PET-OMat-S (machine-learned potential) gives tetragonal Mg-Sc-Cd-Zn compound Mg2Sc2Cd3Zn (#115) a volume of 20.6 Å³/atom.
GGA-PBEsol gives SrCdS2O8 (R-3) a volume of 12.5 Å³/atom.
r2SCAN+D3(BJ)-ATM predicts that Cu2CdSiS2Te2 (C2) has a volume of 22.9 Å³/atom.
AM05 predicts that ZnAl2SnN4 (I-4) has a volume of 11.8 Å³/atom.
GGA-PBEsol gives tetragonal TaMoVCrC2 (#99) (-1% strain applied along the [110] axis) a volume of 11.2 Å³/atom.
HSE06 predicts that Ti2Pt2PbSi (P-4m2) has a volume of 18.5 Å³/atom.
r²SCAN predicts that tetragonal perovskite strontium hafnate (under biaxial strain of +1.5% in the (100) plane) has a volume of 13.9 Å³/atom.
BEEF-vdW gives tetragonal LiAgGa2S4 (lithium silver gallium sulfide) (#121) a volume of 21.3 Å³/atom.
r²SCAN predicts that ω-titanium has a volume of 17.0 Å³/atom. As measured, Ti (P63/mmc) has a volume of 17.66 Å³/atom (diffraction).
HSE06 predicts that orthorhombic BaSnO2 (barium tin oxide) (#59) has a volume of 24.7 Å³/atom.
PET-OMAD-S (machine-learned potential) gives rhombohedral Cd3MgS2Te2 (#160) a volume of 28.8 Å³/atom.
GGA-PBEsol predicts that wurtzite boron phosphide has a volume of 11.5 Å³/atom. Measurements on BP (F-43m) find a volume of 11.68 Å³/atom (diffraction).
PET-OMAD-S+D3(BJ) (machine-learned potential) gives cubic Li-Ti-Rh-Pb compound LiTiRhPb (#216) a volume of 15.1 Å³/atom.
PBEsol0 predicts that orthorhombic Sr4SbAs (#63) has a volume of 34.2 Å³/atom.
r2SCAN+D3(BJ) gives rhombohedral Ga2TeSe (#160) a volume of 27.4 Å³/atom.
r²SCAN predicts that tetragonal Ta-Ru-Al compound TaRuAl (#107) has a volume of 15.2 Å³/atom.